Calculated properties

Task: estimate the PBE0-D3(BJ)//ωB97X-D3(BJ) result for the appearance of O⁺ from gaseous PtOCl under electron impact (co-products: PtCl + 2 e⁻) (remark: not checked against measurements; a ground state's spin is unsure).
Answer: thermochemical threshold Eth(0 K) 17.78 eV

Measurements on TlAu5K3 (Imma) find a = 5.595, b = 19.706, c = 8.43 Å (293 K, diffraction, on the paper's own axes).
Task: estimate the r²SCAN result for TlAu₅K₃ in #74 (lattice constants a < c < b).
Answer: length of lattice vector a 5.629 Å, b-axis length 19.933 Å and unit-cell edge length c 8.462 Å

Task: estimate the LAK result for In₃Co in #136 (r2SCAN-relaxed structure).
Answer: average carrier speed at the Fermi level 4.38 ×10⁵ m/s

Q: What does r2SCAN ΔSCF on r2SCAN+rVV10 geometries give for a C atom (bonded to O and Co, and to Si of the surface) of intact adsorbed CoCp(CO)2 on clean NiSi(010) surface (indexed in Pnma with b as the shortest axis) (θ = 0.89 nm⁻²) (remark: its lab check passed, but had no case like this; the thin slab distorts; the surface is metastable, as it has a lower form; partly dissociated, with a bond stretched by over 18%; a bond of the surface opens)?
A: The C 1s BE (vs. EF, one-point calibration to experiment) is 285.50 eV.

Task: estimate the r²SCAN result for H at the Σ11 (113)[11̄0] symmetric tilt grain boundary in fcc Rh (GB solute coverage = 1.19 atoms nm⁻²) (remark: this method missed its lab check).
Answer: strongest-binding-site segregation energy, relative to the most stable site in bulk Rh (negative if bound) -0.17 eV

Task: estimate the B2GP-PLYP-D3(BJ)//ωB97X-D3(BJ) result for the gas-phase dissociative electron attachment e⁻ + ZrF4(NHMe2) → ZrF3(NHMe2) + F⁻ (remark: not checked against measurements).
Answer: thermochemical threshold Eth(0 K) 3.43 eV

Q: What does r²SCAN give for P impurity at the Σ5 (310)[001] symmetric tilt grain boundary in face-centered cubic Cu (1 solute atom per 0.81 nm²) (remark: not checked against measurements)?
A: The E(solute at its as-cleaved free-surface site) − E(solute on a substitutional site in bulk Cu) is -1.36 eV.

Q: What does DD-RSH-CAM give for an indium-for-zirconium substitution in ZrHfO₄ in #65 (remark: a lower state may be missing; the carriers may be the host's own; a charge may not be stable; a further charge may be stable; this method missed its lab check)?
A: The most positive thermodynamically stable charge state is 1 e.

Task: estimate the one-shot HSE06 on r2SCAN+rVV10 orbitals and geometries result for the 4-cation-layer brookite TiO₂(210) slab in vacuum (hkl relative to a 9.2 Å × 5.4 Å × 5.1 Å cell, unpassivated) (remark: not checked against measurements; one-shot gaps come out too wide in this compound; the k-mesh can miss a band edge).
Answer: bulk-referenced electron affinity (average of the two surfaces) 3.98 eV

Task: estimate the HSE06+rVV10 on r2SCAN+rVV10 geometries result for one Cu atom on a free-standing 1H-MoTe₂ monolayer with a top-bottom Te vacancy pair at the closest possible separation (remark: not checked against measurements; leaving the opening costs more).
Answer: penetration barrier through the sheet from the landing site 0.86 eV

Task: estimate the r2SCAN-D4/SMD//B3LYP-D4 result for the aqueous-phase reaction between H₂O and GeHF₂(SiH₃) forming H₂ and GeF₂(OH)(SiH₃) (1 molar in pure water, molecules treated as undissociated, explicit solvent omitted) (remark: checked against only a few measurements).
Answer: ΔG at 25 °C -31.9 kJ mol⁻¹

Task: estimate the r2SCAN+rVV10//rev-vdW-DF2 result for the reaction cyclo[CH(SiCl)CHCHCHCH]* → (Cp)* + SiCl* on Si-terminated C54-TiSi2(111) (remark: the same calculation in rev-vdW-DF2 missed its lab check).
Answer: transition-state energy relative to the adsorbed reactant 0.83 eV

Task: estimate the rev-vdW-DF2 result for the reaction chain-C6* → 2 CCC* on Ni-terminated δ-Ni2Si(100) (axes b < a < c) (chain-C6: a chain of bare carbon atoms) (remark: not checked against measurements).
Answer: ΔEr (each adsorbed species calculated separately) 1.25 eV

Q: What does optB88-vdW//r2SCAN+rVV10 give for the reaction O-H* + SiMe3(NMe2) → O-SiMe3* + HNMe2 (SiMe3(NMe2) = (dimethylamino)trimethylsilane) on NH₂/OH/NH-terminated amorphous Si₂N₂O (1.7, 3.4 and 3.4 groups/nm², respectively) (simulation cell cross-section 1.18 nm²) (remark: not checked against measurements; its edge-sharing tetrahedra may be unusually reactive; one patch of a glass that a learned potential made; the slab has a lower form)?
A: The reaction energy to the adsorbed products, relative to the separated reactants is -1.46 eV, the overall reaction energy, separated reactants to separated products is -1.01 eV and the ΔE_des (gaseous product) is 0.45 eV.

Task: estimate the r2SCAN+rVV10 result for pyrrole adsorbed on bare TiN(100) (1.16 nm² cell).
Answer: minimum interatomic distance between C of the adsorbed molecule and Ti of the substrate surface 2.96 Å and total Bader charge of the adsorbed molecule 0.00 e

Task: estimate the r²SCAN result for F on O's site in amorphous In-Ga-Zn oxide (In:Ga:Zn = 10:1:1) (at an O site originally bonded to Ga at 1.84 Å, In at 2.04 Å, In at 2.14 Å, Fermi level at the conduction band minimum, against ½F2 and ½O2) (remark: a learned potential made the glass; not checked against measurements; one site in one model; in a larger cell the conduction band may take its electrons; includes a lasting rearrangement of the glass).
Answer: energy required to form the defect in charge state -1 0.62 eV

Task: estimate the PBE0-D3(BJ)//ωB97X-D3(BJ) result for the gas-phase DI process e⁻ + TaF(OH) → 2e⁻ + TaF⁺ + OH (remark: not checked against measurements; a ground state's spin is unsure).
Answer: thermochemical threshold Eth(0 K) 13.04 eV

Task: estimate the transition-state theory on optB88-vdW//r2SCAN+rVV10 result for H2 adsorbed on non-crystalline Ta₂O₅ with 4.7 OH nm⁻², on which O-H* + MoF₆ → O-MoF₅* + HF has taken place (simulation cell cross-section 1.27 nm²) (remark: not checked against measurements; one patch of a glass that a learned potential made; the precursor's own reaction is doubtful; the slab has a lower form).
Answer: log10(k_des/s⁻¹) for molecular desorption at 150 °C 12.8, log10(k_des/s⁻¹) for molecular desorption at 250 °C 12.8, log10(k_des/s⁻¹) for molecular desorption at 350 °C 12.8 and log10(k_des/s⁻¹) for molecular desorption at 450 °C 12.8

Task: estimate the r2SCAN+rVV10//rev-vdW-DF2 result for the loss of one H atom from adsorbed NH₃ to the Hf/N-terminated HfN(100) surface, leaving NH₂* and H* (remark: the same calculation in rev-vdW-DF2 missed its lab check; the program warned about an electronic state).
Answer: transition-state energy relative to the adsorbed reactant 0.99 eV and transition-state energy referenced to the vapor-phase reactant -0.18 eV

Q: What does r²SCAN give for the symmetric (112)[11̄0] tilt GB in CuAl₂ (θ phase) decorated with N interstitials (GB solute coverage = 1.21 atoms nm⁻²) (remark: may include another fault beside the boundary; a lower structure may exist; the solute's site lies off the boundary plane)?
A: The minimum N-Al distance is 1.84 Å and the expansion normal to the boundary relative to the clean boundary is 0.06 Å.

Task: estimate the rev-vdW-DF2//r2SCAN+rVV10 result for AlCl₃/AlN(101̄0)-(OH,H) with one OH on every top Al and one H on every top N (molecular adsorption, coverage 1.08 nm⁻²) (remark: not checked against measurements; the surface is metastable, as it has a lower form; a bond of the surface opens).
Answer: energy of adsorption from half an isolated Al₂Cl₆ molecule -1.43 eV

Task: estimate the r2SCAN+rVV10 result for Pca2_1 HfO₂:Al with 6.25% Al on the cation sublattice and 1.56% compensating plus 1.56% uncompensated V_O on the O sublattice (cell and ions relaxed to zero stress, single Hf₃₀Al₂O₆₂ SQS cell, single-domain state, 1 along the long axis, 3 along P measured from the fluorite phase) (remark: not checked against measurements).
Answer: C11 350 GPa, C22 397 GPa, C33 396 GPa, C23 132 GPa, C13 102 GPa and C12 138 GPa

Q: What does RPBE give for the coincidence interface of NiAl(110) with Ru(0001) (CSL-type match of 8:15 surface cells, in-plane rotation 30°, Ru strain -0.2% and -2.2%) (remark: the same calculation in r2SCAN missed its lab check; an idealized interface)?
A: The interfacial work of adhesion is 3.09 J/m2.

Task: estimate the RPBE//rev-vdW-DF2 result for *SiI₂CH₃ → *SiICH₃ + *I on TaSi₂(101̄2) (Si-terminated).
Answer: transition-state energy relative to the adsorbed reactant 0.14 eV

Task: estimate the r2SCAN-D4//ωB97X-D3(BJ) result for gaseous ZrCl(OH) (name: chloro(hydroxo)zirconium) (remark: not checked against measurements; a ground state's spin is unsure).
Answer: adiabatic ionization energy 6.67 eV, electron affinity at the fixed neutral geometry 0.77 eV and EA_ad 0.85 eV

Task: estimate the r2SCAN+rVV10 result for an F atom (bonded to Si; accepting an H bond from O; one of 2 alike) of intact adsorbed SiF4 on amorphous HfO₂ with a surface OH density of 6.7 nm⁻² (θ = 0.84 nm⁻²) (remark: one small patch, and a learned potential made the glass).
Answer: F-Si bond distance 1.66 Å, H···acceptor distance of the hydrogen bond accepted from O 1.87 Å and z coordinate relative to the highest non-hydrogen atom of the slab without adsorbate 0.1 Å

Task: estimate the ωB97M-V/SMD//B3LYP-D4 result for the first transition state in the aqueous cleavage of the Si-N bond of Si(NH2)3-NHSiH3 (a cluster model of silicon nitride) by acetic acid (3 further explicit waters, etchant at 1 mol/L, associative path; at this point: Si-O forms and H transfer).
Answer: Wiberg index of the scissile Si–N bond to the leaving group 0.78, IAO charge on the central Si atom 1.74 e, net atomic charge of the leaving N from IAO population analysis -1.19 e and Wiberg index of the developing Si···O bond 0.18

Task: estimate the r²SCAN result for the (101) surface of Pt2Si in I4/mmm (16.4 Å slab, relaxed in the 1×1 cell, cut between atomic planes 1.64 Å apart, with Pt outermost on both sides, for the Si atom 0.52 Å below the outermost atom).
Answer: atomic displacement along the outward surface normal from the bulk-truncated position 0.05 Å, in-plane displacement from the bulk position 0.25 Å, q_Bader 1.56 e and minimum Si-Pt distance 2.37 Å

Task: estimate the r2SCAN-D4/SMD//B3LYP-D4 with no outer waters result for the aqueous conversion of [Ce(C2H4NO2)(H2O)7]²⁺ (tricapped trigonal prismatic, doublet, ligand bound by 2 carboxyl O) to [Ce(C2H4NO2)(H2O)7]²⁺ (square antiprismatic, doublet, ligand bound by 1 carboxyl O) (ligand, in any protonation state: glycinate) (remark: not checked against measurements; Ce's f orbital was held fixed, which can move it by several kJ/mol).
Answer: ΔG° at 25 °C -2.8 kJ mol⁻¹

Q: What does LAK + Boltzmann transport with a constant mean free path give for MoSi2-type Hf2Cu in I4/mmm (r2SCAN structure) (remark: the same calculation in r2SCAN missed its lab check; a component's sign depends on the scattering that is assumed)?
A: The weak-field ordinary Hall coefficient at 295 K with the magnetic field along the a axis is 5.37 ×10⁻¹⁰ m³/C, the 295 K low-field ordinary Hall coefficient (B along c, electrons negative, holes positive) is 2.30 ×10⁻¹⁰ m³/C and the orientation-averaged normal Hall coefficient at 295 K (low field, negative for n-type conduction) is 4.34 ×10⁻¹⁰ m³/C.

Task: estimate the LAK + Boltzmann transport with a constant mean free path result for CsCl-type LuCd in Pm-3m (r2SCAN structure) (remark: not checked against measurements).
Answer: orbital contribution to the transverse MR ratio (3-axis avg., B·λ = 100 T·nm) 1.2 %, orbital contribution to the transverse MR ratio (3-axis avg., B·λ = 1000 T·nm) 24 %, longitudinal orbital magnetoresistance Δρ/ρ at Bℓ = 100 T nm, averaged over three axes 0.19 % and longitudinal orbital magnetoresistance Δρ/ρ at Bℓ = 1000 T nm, averaged over three axes 3.6 %

Q: What does r²SCAN give for an In atom (neighbours O at 2.17, 2.19, 2.22, 2.24, 2.24 and 2.25 Å; nearest metal Ga at 2.93 Å; 2.3 Å from the defect) at interstitial H (charge +1; as a hydroxyl; nearest metals In at 2.3 Å, Ga at 2.6 Å, In at 2.6 Å, In at 2.7 Å and Ga at 2.9 Å) in a-In–Ga–Zn–O with cation ratio In:Ga:Zn = 2:2:1 (remark: such values missed their lab check, which had only other elements; a learned potential made the glass)?
A: The ¹¹⁵In quadrupolar coupling constant C_Q is -112 MHz and the quadrupolar asymmetry is 0.18.